DFT results

We ran DFT-r2SCAN on ordered Ta0.5Nb0.5N [Pm, #6] (-1% strain applied along the [100] axis) and found that its lattice constant a is 5.168 Å, its cell parameter along the b axis is 2.916 Å, its length of lattice vector c is 9.075 Å, its calculated density is 10.99 g/cm3, its average distance from each atom to its closest neighbor is 2.074 Å and its minimum first-shell coordination distance d_min of Nb is 2.166 Å. When FeRu [P4/mmm, #123] (+1% strain applied along the [100] axis) is calculated with SevenNet-l3i5 (machine-learned potential), the volume per atom is 12.3 Å³/atom. We ran DFT-r2SCAN on WP [P-6m2, #187] and found that its enthalpy of formation is -0.43 eV/atom. When MnFe3 [Pm-3m] is calculated with r2SCAN+rVV10, the magnetic moment per atom is 3.02 Bohr magnetons per atom. We ran DFT-PBEsol on ordered Sn0.5Ge0.5 [P3m1, #156] and found that its enthalpy of formation is 0.08 eV/atom. We ran DFT-r2SCAN on zinc-blende AlP [F-43m] and found that its volume per atom is 20.5 Å³/atom. When Bi2O2Se (body-centred tetragonal, I4/mmm) is measured, the electron mass is 0.14 m_e (single crystal, in the basal plane, 10 K, ARPES). When Bi2O2Se [R-3m, #166] is calculated with PBE+D3 (remark: doubtful), the me* is 0.31 m0. We ran r2SCAN+rVV10 on TiSn3S7Se [P3m1, #156] and found that its calculated band-gap energy is 0.41 eV. We ran DFT-PBEsol on W3MoO12 [I4mm] (+1.5% biaxial strain in the (100) plane, other dimensions held) and found that its calculated Eg (direct) is 0.333 eV. We ran GLLB-SC on SnC2Si9 [P3] (+2% biaxial strain in the (0001) plane) and found that its me* is 0.31 m0. We ran DFT-PBEsol on ordered W0.8Mo0.2C [Cm, #8] (-3% strain applied along the [010] axis) and found that its volume per atom is 10.1 Å³/atom. When Pt2NiAg2Cu7 [Pmmm] is calculated with DFT-PBEsol, the lattice constant a is 3.614 Å, the cell parameter along the b axis is 3.794 Å, the length of lattice vector c is 11.20 Å, the calculated density is 11.99 g/cm3, the average distance from each atom to its closest neighbor is 2.560 Å and the minimum first-shell coordination distance d_min of Cu is 2.530 Å. We ran PBE0@PBE on CaSe2 [I4/mmm, #139] and found that its calculated band-gap energy is 1.77 eV. We ran DFT-PBEsol on ordered Ga0.5Al0.5N [P3m1, #156] ((0001)-plane biaxial strain: -1%) and found that its lattice constant a is 3.116 Å, its length of lattice vector c is 5.127 Å, its calculated density is 4.804 g/cm3, its average distance from each atom to its closest neighbor is 1.902 Å, its minimum first-shell coordination distance d_min of Al is 1.894 Å and its maximum first-shell bond length around aluminum is 1.895 Å. We ran PBE+D3(BJ) on AlVAs2I2 [Cm, #8] and found that its D(E) averaged from about 0.2 eV below to about 0.2 eV above EF is 0.296 states/eV per atom, its spin polarisation of the electronic states near the Fermi level is 18.92 % and its maximum atom-resolved spin moment is 0.803 μB. When ordered Sn0.25Ge0.5Si0.25O2 [Pmmm, #47] ((001)-plane biaxial strain: +1.5%) is calculated with PBE+D3(BJ), the calculated band-gap energy is 0.97 eV.